Calculated properties

compound; symmetry; system; method; remark; result; lab value
omeiite (OsAs2); Pnnm; -; DFT-r2SCAN; -; calculated Eg 0.80 eV; optical gap 0.9 eV (at 300 K, by optical reflection, on a polycrystal)
trigonal Mg2TiO4 (magnesium orthotitanate); No. 164; -; DFT-HSE06; -; calculated Eg 6.13 eV; -
Mg2Zn2S3Se; Pm; +0.8% uniaxial strain along [010]; DFT-PBEsol; without LO-TO splitting; top zone-centre optical mode 353 cm^-1; -
rhombohedral ordered Cd0.5Hg0.25Zn0.25Se; No. 160; -; Stillinger-Weber (force field); -; "elastic stiffness coefficient c44 22.52 GPa; Poisson's ratio (Voigt–Reuss–Hill average) 0.296; isotropic aggregate VP 3.811 km s⁻¹; transverse acoustic velocity vT in polycrystalline form 2.052 km s⁻¹; θD from the mean sound velocity 229.0 K"; -
tetragonal HfNbO4; No. 119; -; DFT-HSE06; -; calculated Eg 0.00 eV; -
tetragonal Al2GeZr; No. 139; -; MS2; -; "density of electronic states g(E) within roughly 0.2 eV on either side of the Fermi level 0.407 states/eV per atom; average electron speed at the Fermi level 5.145 10⁵ m/s"; -
tetragonal ordered Zr0.5Ti0.5ZnCuIn; No. 115; -; AM05; -; mean atomic volume 16.1 Å^3/atom; -
tetragonal SnV2; No. 139; pressurized to 3 GPa; DFT-r2SCAN; -; mean atomic volume 15.4 Å^3/atom; -
hexagonal B2Co3Sc; No. 191; uniaxially strained by +3% along [11-20]; DFT-PBEsol; -; "density of electronic states g(E) within roughly 0.2 eV on either side of the Fermi level 0.515 states/eV per atom; energy difference ΔE with respect to the unstrained lattice 8.837 meV per atom; uniaxial normal stress (compression negative) 8.875 GPa"; -
trigonal ordered Cd0.125Hg0.375Zn0.5Se; No. 156; -; DFT-PBEsol; -; lowest zone-center optical phonon frequency (negative if imaginary) 15.74 cm^-1; -
tetragonal ordered CaS0.5Se0.5; No. 115; -; PBEsol on HSE06 bands + SOC; -; "electron mobility averaged over all directions at 300 K 70.33 cm2/V·s; 300 K electron mobility parallel to the basal plane 68.34 cm2/V·s; c-axis electron mobility at 300 K 74.29 cm2/V·s"; -
tetragonal AgGaHf4; No. 97; -; DFT-HSE06; -; mean atomic volume 20.4 Å^3/atom; -
orthorhombic TaN (tantalum mononitride); No. 63; -; DFT-r2SCAN; -; density of electronic states g(E) within roughly 0.4 eV on either side of the Fermi level 0.242 states/eV per atom; -
rhombohedral F6FeV; No. 148; -1% isotropic strain within the (0001) plane; HSE12; -; net spin moment 0.38 Bohr magnetons per atom; -
orthorhombic ordered LaZn0.5Cd0.5; No. 25; -; PET-MAD-S 1.6 (machine-learned potential); -; bulk modulus B 35 GPa; -
orthorhombic ordered Pd2Si0.5Ge0.5; No. 74; -; HISS; -; "density of electronic states g(E) within roughly 0.4 eV on either side of the Fermi level 0.125 states/eV per atom; mixing energy relative to Pd2Si and Pd2Ge in the P4/nmm structure 5.518 meV per atom"; -